Task: estimate the HSE06@PBE result for the (110) surface of zinc-blende AlP [F-43m] (17.5 Å film).
Answer: EA 4.3 eV

Q: What does optB86b-vdW give for a Bi_Si center (site 4 of 4) in Ti3IrSi4 [Pm, #6] (doped with 12.5% bismuth)?
A: The average DOS within approximately ±0.4 eV of the Fermi level is 0.621 states/eV per atom.

Q: What does GGA-PBEsol give for a (100)-oriented FeTeS surface [Pmn2_1, #31] (d_slab = 9.0 Å) (remark: doubtful)?
A: The surface energy is 1.1 J m-2.

Q: What does HSE06@PBE give for BeZn3O4 [I-42m, #121]?
A: The theoretical widest DOS gap near the Fermi level EF is 3.461 eV and the theoretical HOMO-LUMO gap is 3.461 eV.

Q: What does DFT-LDA give for tetragonal diiron arsenide?
A: The average DOS within approximately ±0.2 eV of the Fermi level is 0.970 states/eV per atom, the spin polarisation of the electronic states near the Fermi level is -72.80 % and the maximum site-projected spin moment is 2.450 μ_B.
As measured, it has an ordered moment of 1.28 μB (for Fe, 290 K, Fe I site).

Q: What does GGA-PBEsol give for a (110)-oriented YScN2 surface [P4/mmm, #123] (d_slab = 9.4 Å)?
A: The workfunction is 3.2 eV.

Task: estimate the revPBE result for a C_N center (site 4 of 4) in Ge2SiN4 [R3m, #160] (doped with 12.5% carbon) (remark: doubtful).
Answer: total spin moment per cell 0.256 μ_B and maximum site-projected spin moment 0.047 μ_B

Task: estimate the GGA-PBE result for a Si_B center in a sheet of boron monoarsenide (BAs) (substitution level 1/16).
Answer: EA 4.6 eV

Task: estimate the PBE+D3(BJ) result for a P_Se center in beta-indium(II) selenide (substitution level 1/16) (remark: doubtful: the moment doesn't fit the electron count, so bands are partly filled on this k-mesh).
Answer: total spin moment per cell 0.555 μ_B and maximum site-projected spin moment 0.071 μ_B

Q: What does GGA-PBEsol give for TaMoN2 [P-3m1]?
A: The average DOS within approximately ±0.4 eV of the Fermi level is 0.375 states/eV per atom.

Task: estimate the GGA-PBEsol result for the (100) surface of dimanganese arsenide (Mn2As) [P4/nmm, #129] (d_slab = 5.3 Å).
Answer: workfunction 4.1 eV

Q: What does GGA-PBEsol give for Na2CuF4 [P2_1/c, #14]?
A: The maximum site-projected spin moment is 0.694 μ_B.

Task: estimate the r2SCAN meta-GGA result for a Va_Al[0] center (site 5 of 5) in WMoAl10 [P312, #149] (36-atom host supercell, chemical potentials taken from the elemental phases).
Answer: formation energy 2.2 eV

Q: What does PBE+D3(BJ) give for AgAu [P4/mmm, #123]?
A: The average DOS within approximately ±0.4 eV of the Fermi level is 0.264 states/eV per atom and the ΔE_mix vs. Fm-3m Au and Fm-3m Ag is -63.04 meV/atom.

Task: estimate the PBEsol0 result for Pb4Hf2Sb2O13 [Imm2, #44].
Answer: theoretical band-gap energy 3.1 eV

Task: estimate the SevenNet-l3i5 (machine-learned potential) result for Au8Pb3Ge [P-4m2, #115].
Answer: Γ-point frequency of the computational cell's topmost phonon branch 164.4 cm^-1

Task: estimate the GGA-PBEsol result for InAl2SbAs2 [Imm2, #44].
Answer: cell volume per atom 26 Å^3/atom

Q: What does PBE+D3(BJ) give for Mo2ReS6 [Cm, #8]?
A: The heat of formation is -0.8 eV/atom.

Task: estimate the r2SCAN meta-GGA result for the (10-10) surface of zinc monoxide (ZnO) (d_slab = 5.7 Å).
Answer: theoretical Eg (direct) 1.663 eV
In experiments on bulk ZnO (P63mc), the band gap is 3.44 eV.

Q: What does PBE+D3(BJ) give for the (100) surface of AgCu2AuSn2 [I4mm] (6.2 Å film)?
A: The workfunction is 4.4 eV.

Q: What does LDA+U give for TiCrI6 [R3]?
A: The magnetization M is 0.5 Bohr magnetons per atom.

Q: What does RPBE give for a Cl_S center (site 8 of 8) in zinc monosulfide (ZnS) [P3m1, #156] (doped with 12.5% chlorine) (remark: doubtful)?
A: The total spin moment per cell is 0.225 μ_B and the maximum site-projected spin moment is 0.074 μ_B.

Task: estimate the PET-MAD-S 1.6 (machine-learned potential) result for Ti6CN5 [C2/m, #12].
Answer: bulk modulus B 250 GPa

Task: estimate the GGA-PBEsol result for a Va_H[0] center (site 2 of 2) in NaH2As3O9 [P-1, #2] (supercell size: 30 atoms).
Answer: avg. 1NN radial relaxation around the defect (+ outward, − inward) 0.007 angstrom and largest displacement of a host atom 0.087 angstrom

Q: What does DFT-LDA give for Mg3ZnS4 [P4/mmm, #123]?
A: The heat of formation is -1.3 eV/atom.

Task: estimate the DFT-LDA result for a neutral Ag interstitial in AgSbBr4 [P2/m] (24-atom cell, from the pure elements) (remark: doubtful: it includes the strain energy of another functional's geometry).
Answer: formation energy 1.2 eV

Q: What does SevenNet-l3i5 (machine-learned potential) give for CuCrF4 [Cmmm]?
A: The cell volume per atom is 13 Å^3/atom.

Task: estimate the PBE0@PBE result for the (110) surface of indium monophosphide (InP) (d_slab = 18.7 Å).
Answer: theoretical band-gap energy 2.2 eV
In the lab, bulk InP (zincblende, F-43m) shows a band gap of 1.42 eV (0 K).

Q: What does GGA-PBE give for HfSi [P63/mmc]?
A: The a-axis lattice constant is 3.739 angstrom, the length of lattice vector c is 6.645 angstrom, the density is 8.530 g cm⁻³, the nearest-neighbor distance averaged over all atoms is 2.724 angstrom and the minimum distance between any two atoms is 2.724 angstrom.
Measurements on HfSi (Pnma) find a density of 10.28 g/cm³ (X-ray).

Q: What does PBE+D3(BJ) give for a sheet of 10H-plumbous iodide (1 ML)?
A: The theoretical band-gap energy is 2.6 eV.
Experiment gives PbI2 (R-3m) a band gap of 2.98 eV (film, 1 layer, scanning tunnelling spectroscopy).

Q: What does HSE06@PBE give for a sheet of lithium tellurite (Li2TeO3) [C2/c, #15] (2 ML)?
A: The E_vac − E_VBM is 6.4 eV.

Task: estimate the DFT-LDA result for Y2Al4InGaN8 [C2/m, #12].
Answer: electron band mass 0.21 m0